Volume, by material and method

### KPbO2 (P-1)
| source | value | notes |
|---|---|---|
| r2SCAN | 17.74 Å³/atom | calculated |
| measured | 17.58 Å³/atom | diffraction |

### Ni2V2O7 (P21/c)
| source | value | notes |
|---|---|---|
| r²SCAN+rVV10 | 11.03 Å³/atom | calculated |
| r2SCAN | 11.17 Å³/atom | calculated |
| r²SCAN+U | 11.36 Å³/atom | calculated |
| measured | 11.33 Å³/atom | diffraction |

### orthorhombic WP2
| source | value | notes |
|---|---|---|
| PBEsol | 14.49 Å³/atom | calculated |
| LDA | 14.27 Å³/atom | calculated |
| MS-B86bl | 14.63 Å³/atom | calculated |
| r2SCAN | 14.79 Å³/atom | calculated |
| HSE06 | 14.53 Å³/atom | calculated |
| PET-OMAD-S (machine-learned potential) | 14.52 Å³/atom | calculated |
| PBE | 14.91 Å³/atom | calculated |
| HISS | 14.4 Å³/atom | calculated |
| measured | 14.64 Å³/atom | diffraction |

### RbNa2AuO2 (Pnnm)
| source | value | notes |
|---|---|---|
| r2SCAN | 18.78 Å³/atom | calculated |
| HSE06 | 19.17 Å³/atom | calculated |
| PET-OMat-S (machine-learned potential) | 19.81 Å³/atom | calculated |
| PBEsol | 18.8 Å³/atom | calculated |
| LDA+U | 17.65 Å³/atom | calculated |
| MACE-MPA-0 (machine-learned potential) | 19.83 Å³/atom | calculated |
| the RPA on the volume (on PBEsol's orbitals) | 18.95 Å³/atom | calculated |
| PBE | 19.87 Å³/atom | calculated |
| measured | 18.90 Å³/atom | diffraction |

### C10H14FeN4O12 (P-1)
| source | value | notes |
|---|---|---|
| r²SCAN+rVV10 | 8.628 Å³/atom | calculated |
| rVV10 | 8.922 Å³/atom | calculated |
| measured | 9.23 Å³/atom | 292 K, diffraction |

### corundum V2O3
| source | value | notes |
|---|---|---|
| PBEsol | 9.396 Å³/atom | calculated |
| RPBE | 10.02 Å³/atom | calculated |
| LDA | 9.052 Å³/atom | calculated |
| measured | 9.91 Å³/atom | diffraction |
| measured | 9.86 Å³/atom | diffraction |
| measured | 9.88 Å³/atom | diffraction |

### C6H10Cl2CuN14 (P21/c)
| source | value | notes |
|---|---|---|
| r²SCAN+rVV10 | 10.7 Å³/atom | calculated |
| measured | 11.42 Å³/atom | 293 K, diffraction |

### CsHoZnSe3 (Cmcm)
| source | value | notes |
|---|---|---|
| r²SCAN+rVV10 | 29.27 Å³/atom | calculated |
| HSE06 | 30.6 Å³/atom | calculated |
| measured | 29.64 Å³/atom | 153 K, diffraction |